With PBEsol, we obtain for GaIn2N3 (P3m1) a crystallographic density D_x of 6.702 g/cm^3, an average nearest-neighbor distance ⟨d_NN⟩ of 2.045 Å, a unit cell dimension a of 3.416 Å, a unit-cell edge length c of 16.74 Å and an average of the 4 shortest interatomic distances from the In site of 2.130 Å.

Calculations on BN (P6_3/mmc) ((0001)-plane biaxial strain: +2.4%) with rVV10 yield a V/N of 9.6 Å³ per atom. Experiment gives unstrained BN (P63/mmc) a volume of 9.04 Å³/atom (diffraction).

With PET-OMAD-S (machine-learned potential), we obtain for a nanosheet of WS2 (both in-plane lattice constants changed by +3%) (remark: without LO-TO splitting) an ω_max(Γ) of 416 cm^-1.

Calculations on TiNbRu4Al2 (P4/mmm) ((001) plane strained biaxially by +2%, remaining dimensions unchanged) with LAK yield a density of electronic states g(E) within roughly 0.2 eV on either side of the Fermi level of 0.621 states/eV per atom.

With PBE, we obtain for GeZrO3 (Amm2) (remark: without LO-TO splitting) an ω_max(Γ) of 599 cm^-1.

With r²SCAN, we obtain for a nanosheet of W4Se7S (remark: doubtful) a conduction band minimum below the vacuum level of 3.65 eV.

Calculations on zinc-blende InAs ((001)-plane biaxial strain: +1%) with PET-OMat-S (machine-learned potential) (remark: without LO-TO splitting) yield an ω_max(Γ) of 197 cm^-1. Measurements on unstrained InAs (zinc blende, F-43m) find a highest zone-centre phonon of 217.3 cm⁻¹ (300 K, Raman).

Calculations on SnSi2Ge3 (Cc) with PBE+SOC yield an effective mass of electrons of 0.24 m_0.

With HSE06@PBE, we obtain for Al4TeSeS2 (P3m1) (external pressure of 6 GPa) a theoretical band gap E_g of 0.71 eV.

With PBE+U, we obtain for BaSrTi2O6 (Amm2) (+3% biaxial strain in the (001) plane) a theoretical band gap E_g of 2.41 eV. Experiment gives Ba0.5Sr0.5TiO3 (alloy, Pm-3m) an optical gap of 3.96 eV (film).

With PBEsol, we obtain for B6P5As (Cm) (remark: doubtful) an effective mass of electrons of 0.31 m_0.

Calculations on cubic CsLiMoO4 with PBE yield a heat of formation of -2.21 eV atom⁻¹.

Calculations on SnSiO4 (P2) with PBEsol yield a minimum first-shell coordination distance d_min of Sn of 1.929 Å and a distance from tin to the furthest atom in its first coordination sphere of 2.297 Å.

With SCAN, we obtain for Pb5STe4 (R3m) an effective mass of electrons of 0.41 m_0.

Calculations on Ba3Hg3As2P (P-6) with PBEsol+D3(BJ) (remark: doubtful: it includes the strain energy of another functional's geometry) yield a heat of formation of -0.67 eV atom⁻¹.

Calculations on GeSi2 (C2/m) ((001)-plane biaxial strain: -1.5%) with PBEsol yield a V/N of 20.6 Å³ per atom.